DFT results

When body-centered cubic molybdenum (under biaxial strain of +0.8% in the (001) plane) is calculated with MEAM (force field), the atomic volume is 16 A^3/atom. When unstrained Mo (Im-3m) is measured, the volume is 15.59 Å³/atom (diffraction).